cesium bismuth fluoride CsBiF4 (R-3m, rhombohedral), applied [0001]–[1-100] shear of +2.25% / HSE06@PBE / calculated minimum direct energy gap: 6.058 eV
lanthanum aluminum tantalum sulfide LaAlTa2S8 (Cm, monoclinic), (001) biaxial strain, ε = -3% / GGA-PBE / a-axis lattice constant: 17.77 angstrom / lattice parameter b: 4.640 angstrom / c-axis lattice parameter: 6.868 angstrom / mass per unit volume: 4.637 g/cm^3 / mean distance to the closest neighbouring atom: 2.331 angstrom / shortest La nearest-neighbour distance: 2.850 angstrom
silver copper oxide AgCuO4 (Imma, orthorhombic), -1% uniaxial deformation along [010] / LDA / net spin moment: 0.00 μ_B/atom
tantalum oxide Ta2O5 (Pmm2, orthorhombic), (001) biaxial strain, ε = +1% / PBE0@PBE / calculated minimum direct energy gap: 4.993 eV [measured: unstrained Ta2O5 (Amm2): band gap = 4.0 eV (powder, diffuse reflectance)]